Calculated properties

Within DFT-PBE, cubic SrHfO3 is found to have a polycrystalline Poisson's ratio ν (Hill average) of 0.246, a vL (polycrystal) of 6.351 km/s, a polycrystalline shear wave velocity of 3.685 km/s and a ΘD (elastic) of 503.1 K. When SrHfO3 (orthorhombic perovskite, Pnma) is measured, the longitudinal speed of sound is 6.118 km/s (ceramic, 298 K, 91% dense, ultrasonic pulse-echo), the transverse speed of sound is 3531 m/s (ceramic, 298 K, 91% dense, ultrasonic pulse-echo) and the Debye temperature is 490 K (ceramic, from elastic constants, 91% dense, ultrasonic pulse-echo).
Within DFT-PBEsol, hexagonal close-packed Ta is found to have a cell volume per atom of 18.1 Å3/atom. When Ta (P-421m) is measured, the volume is 18.41 Å³/atom (diffraction).
Within revPBE, KScF4 (I-4m2) is found to have a cell volume per atom of 19.4 Å3/atom. Experiment gives KScF4 (C2/m) a volume of 16.71 Å³/atom (293 K, diffraction).
Li3Mg3Ag2 (Amm2) ((001) plane strained biaxially by +2%) was studied in DFT-r2SCAN, where its N(E) within ~0.2 eV of EF equals 0.339 states/eV per atom.
Mg3Zn5O8 (P3m1) (+2% equibiaxial strain in (11-20), other strain components zero) was studied in DFT-PBEsol, where its CBM effective mass equals 0.23 m_0.
A 2D slab of VSnS4 (ε_biax = +0.75% in plane) was studied in DFT-PBEsol, where its magnetic moment equals 0.11 μ_B/atom.
MgAgCu (Imma) was studied in PET-OMAD-S (machine-learned potential) (remark: without LO-TO splitting), where its ω_max(Γ) equals 285 1/cm.
Within rev-vdW-DF2, hexagonal Ge2Sb2Te5 (P-3m1) (uniaxial strain ε = +1% along [1-100]) is found to have a cell volume per atom of 30.3 Å3/atom.
Within DFT-PBEsol, HfWO5 (Pmn2_1) is found to have a cell volume per atom of 14.1 Å3/atom.
Within HSE06@PBE, HfZr2SiO8 (I-4) (at 5 GPa) is found to have a theoretical VBM–CBM gap of 6.18 eV.
CaB2MnO6 (R-3) was studied in PBE+U, where its largest local magnetic moment (spin contribution) equals 3.180 μB.
Within LDA (VWN), TaMoTe4 (P-6m2) is found to have a N(E) within ~0.2 eV of EF of 0.564 states/eV per atom.
Al3As2P (P3m1) was studied in PET-MAD-S 1.6 (machine-learned potential), where its compression modulus equals 71 GPa.
PtCu2Al (Cmmm) was studied in DFT-PBE, where its ΔHf equals -0.32 eV atom⁻¹.
Within PET-OMat-S (machine-learned potential), wurtzite SiGe (P6_3mc) is found to have a cell volume per atom of 21.9 Å3/atom.
Within DFT-PBE, LiAg (R-3m) is found to have a density ρ of 5.704 g cm⁻³, an average nearest-neighbor distance of 2.812 angstrom, a length of lattice vector a of 2.931 angstrom, a c lattice constant of 13.47 angstrom and an average of the 12 shortest interatomic distances from the Ag site of 2.872 angstrom. Experimentally, LiAg (CsCl type, Pm-3m) has a density of 5.99 g/cm³.